[PBEsol] cubic ScN, -2% biaxial strain parallel to (001) (remark: without LO-TO splitting): highest optical phonon frequency at Γ = 369 cm⁻¹ [lab value: ScN (Fm-3m): highest zone-centre phonon = 340.7 cm⁻¹ (film, spectroscopic ellipsometry)]
[PBEsol] ZrTi3O8 [P2/m], -3% biaxial strain in the (010) plane, other dimensions held (remark: without LO-TO splitting): highest optical phonon frequency at Γ = 867 cm⁻¹
[PBE] w-BN [P63mc], +2.4% biaxial strain in the (0001) plane, other dimensions held (remark: without LO-TO splitting): highest optical phonon frequency at Γ = 1081 cm⁻¹ [lab value: unstrained BN (hexagonal, AA' stacking, P63/mmc): highest zone-centre phonon = 1367 cm⁻¹ (infrared spectroscopy)]
[PBE] Zr3Si3N8 [No. 44] (remark: without LO-TO splitting): highest optical phonon frequency at Γ = 897 cm⁻¹
[LDA] alpha-cristobalite SiO2 (remark: without LO-TO splitting): highest optical phonon frequency at Γ = 1188 cm⁻¹ [lab value: highest zone-centre phonon = 1196 cm⁻¹ (powder, infrared spectroscopy)]
[PBEsol] LaAg2 [P6/mmm] (remark: without LO-TO splitting): highest optical phonon frequency at Γ = 150 cm⁻¹
[EAM (force field)] AlNi2Cu2 [No. 166] (remark: doubtful: it relaxed to a cell whose proportions differ from the given one's by over 8%; without LO-TO splitting): highest optical phonon frequency at Γ = 289 cm⁻¹
[PBEsol] C [No. 227], at 4 GPa (remark: without LO-TO splitting): highest optical phonon frequency at Γ = 1316 cm⁻¹ [lab value: C (diamond, Fd-3m) at ambient pressure: highest zone-centre phonon = 1332 cm⁻¹ (single crystal, Raman)]
[SevenNet-0 (machine-learned potential)] CaVS3 [No. 99] (remark: doubtful: it relaxed to a cell whose proportions differ from the given one's by over 8%; without LO-TO splitting): highest optical phonon frequency at Γ = 467 cm⁻¹
[PBEsol] NaInSe2 [No. 166], -1.2% [1-100] uniaxial strain (remark: without LO-TO splitting): highest optical phonon frequency at Γ = 203 cm⁻¹
[PET-OMat-S (machine-learned potential)] FeNiP2Br2 [No. 6] (remark: without LO-TO splitting): highest optical phonon frequency at Γ = 419 cm⁻¹
[SevenNet-l3i5 (machine-learned potential)] Pb3Sc2O5F2 [No. 139] (remark: without LO-TO splitting): highest optical phonon frequency at Γ = 633 cm⁻¹